First-principles data

## Sn₂NbTiO₆ (I4mm), -1.5% isotropic strain within the (001) plane
PET-MAD-S 1.6 (machine-learned potential) results
volume: 13.4 Å³/atom

## BiSb (Fm-3m)
GGA-PBEsol results
volume: 31.2 Å³/atom

## Na3OCl (Pm-3m)
PET-OMAD-S (machine-learned potential) results
volume: 18.1 Å³/atom
lab value: volume = 18.18 Å³/atom (diffraction)

## ordered Ta₀.₅Nb₀.₅Sb (Imm2)
PET-MAD-S 1.6 (machine-learned potential) results
volume: 21.4 Å³/atom

## hexagonal close-packed Ir
GFN1-xTB (tight binding) results
volume: 15.4 Å³/atom
lab value: Ir (Fm-3m): volume = 14.15 Å³/atom (diffraction)

## SbNiO₃ (R3)
PBE+U results
volume: 12.0 Å³/atom

## hexagonal close-packed Zn, +2.25% isotropic strain within the (112̄0) plane
r²SCAN results
volume: 14.9 Å³/atom
lab value: unstrained Zn (P63/mmc): volume = 15.21 Å³/atom (diffraction)

## Hf₂ZrNb₂N₅ (Immm), +1.5% isotropic strain within the (001) plane
GGA-PBEsol results
volume: 11.3 Å³/atom